Computed values

Q: What does PBE+D3(BJ) give for SnPtS4 (space group C2/m) (+3% uniaxial strain along [001])?
A: The unit-cell parameter a is 12.91 Å, the unit-cell parameter b is 3.587 Å, the lattice parameter c is 12.82 Å, the mass per unit volume is 5.832 g cm⁻³, the average nearest-neighbor distance is 2.459 Å and the min. Sn–1NN distance is 2.571 Å.

Task: estimate the PBE result for TlCsBr<sub>3</sub> (space group No. 221) (uniaxial strain ε = +3% along [110]).
Answer: mass per unit volume 4.683 g cm⁻³, average nearest-neighbor distance 3.171 Å, min. Cs–1NN distance 4.095 Å, distance from cesium to the furthest atom in its first coordination sphere 4.279 Å and mean lateral strain ε<sub>lat</sub> -1.010 %

Task: estimate the PET-OMat-S (machine-learned potential) result for SnAlCr<sub>4</sub>C<sub>2</sub> (space group No. 187) (under biaxial strain of -1.2% in the (0001) plane).
Answer: atomic volume 11.9 Å³/atom

Q: What does GFN1-xTB (tight binding) give for TiSi5N8 (space group F-43m)?
A: The atomic volume is 9.1 Å³/atom.

Experiment gives PbSe (Fm-3m) a smallest direct gap of 0.29 eV (rocksalt, 300 K).
Task: estimate the GW (G₀W₀@PBE) result for rock-salt lead selenide.
Answer: calculated smallest direct gap 0.584 eV

Task: estimate the PBE+D3(BJ) result for HfSSe (space group R3m).
Answer: softest optical mode frequency at q = 0 (negative if unstable) 95.76 cm^-1

Q: What does TPSS give for Pb<sub>2</sub>Mg<sub>2</sub>Ba (space group No. 129)?
A: The calculated band gap is 0.00 eV.

Q: What does PET-MAD-S 1.6+D3(BJ) (machine-learned potential) give for an isolated sheet of gallium selenide (GaSe) (uniaxial strain of +0.8% parallel to the shortest primitive vector)?
A: The softest optical mode frequency at q = 0 (negative if unstable) is 53.23 cm^-1.

Experimentally, SiO2 (amorphous) has an electron mass of 0.5 m_e (film, tunnelling effective mass, thermally grown thin oxide, Fowler-Nordheim tunnelling).
Q: What does PBE give for silica (SiO<sub>2</sub>) (space group No. 182)?
A: The electron band mass is 0.56 mₑ.

Task: estimate the PBE result for NiCo<sub>2</sub>Mn<sub>3</sub> (space group No. 123) (under biaxial strain of -0.8% in the (001) plane).
Answer: net magnetic moment μ 2.15 Bohr magnetons per atom

Task: estimate the MS2 result for V3O4 (space group Fd-3m) (-1.2% biaxial strain in the (001) plane).
Answer: atomic volume 11.0 Å³/atom

Q: What does PBE+D3(BJ) give for SnTaS<sub>2</sub>Se<sub>2</sub> (space group No. 187)?
A: The ΔE<sub>f</sub> is -0.54 eV atom⁻¹.

Q: What does LDA give for TiMoN<sub>2</sub> (space group No. 187)?
A: The DOS near E<sub>F</sub> (about ±0.2 eV) is 0.576 states/eV per atom and the Fermi velocity averaged over the Fermi surface is 2.712 10⁵ m/s.

Q: What does PBEsol give for ordered Sn<sub>0.3</sub>Si<sub>0.7</sub> (space group No. 160) (under biaxial strain of -1.6% in the (0001) plane)?
A: The softest optical mode frequency at q = 0 (negative if unstable) is 42.91 cm^-1.

Task: estimate the HSE06@PBE result for CdZn3Te4 (space group Amm2).
Answer: calculated band gap 1.63 eV

Q: What does GFN1-xTB (tight binding) give for Co2NiSi6 (space group P-3m1) (-1.2% biaxial strain in the (11-20) plane)?
A: The atomic volume is 13.8 Å³/atom.

Task: estimate the PBE0 result for phosphorus tribromide (PBr<sub>3</sub>) (space group No. 173) (under biaxial strain of +0.5% in the (0001) plane).
Answer: calculated band gap 4.78 eV

Q: What does MACE-MPA-0+D3(BJ) (machine-learned potential) give for Zr<sub>2</sub>PbSrO<sub>6</sub> (space group No. 25)?
A: The atomic volume is 14.8 Å³/atom.

Experimentally, AlP (F-43m) has a Debye temperature of 687 K (300 K). Experimentally, AlP (zincblende, F-43m) has a Vickers hardness of 9.4 GPa.
Task: estimate the GFN1-xTB (tight binding) result for wurtzite aluminum phosphide (space group No. 186).
Answer: C<sub>44</sub> 30.78 GPa, Poisson's ratio (Voigt–Reuss–Hill average) 0.273, H<sub>V</sub> (empirical estimate) 5.596 GPa, aggregate compressional wave velocity V<sub>P</sub> 7.278 km s⁻¹, aggregate shear-wave velocity V<sub>S</sub> 4.070 km s⁻¹ and θ<sub>D</sub> from the mean sound velocity 485.0 K

Task: estimate the PBE result for NbWS4 (space group Cmmm).
Answer: DOS near E<sub>F</sub> (about ±0.2 eV) 0.654 states/eV per atom

When AuHf2 (I4/mmm) is measured, the volume is 20.19 Å³/atom (diffraction).
Q: What does PET-OMAD-S (machine-learned potential) give for AuHf<sub>2</sub> (space group No. 139)?
A: The atomic volume is 19.8 Å³/atom.

Task: estimate the MACE-MPA-0 (machine-learned potential) result for zinc gallate spinel.
Answer: atomic volume 10.8 Å³/atom

When AgBiSe2 (R-3m) is measured, the volume is 24.77 Å³/atom (diffraction).
Q: What does PET-MAD-S 1.6 (machine-learned potential) give for β-silver bismuth selenide?
A: The atomic volume is 24.9 Å³/atom.

Task: estimate the PBEsol result for MgZn2O3 (space group P3m1) (at 16 GPa).
Answer: unit-cell parameter a 3.133 Å, lattice parameter c 7.607 Å, mass per unit volume 5.214 g cm⁻³, average nearest-neighbor distance 1.910 Å, min. Mg–1NN distance 1.900 Å and distance from magnesium to the furthest atom in its first coordination sphere 1.909 Å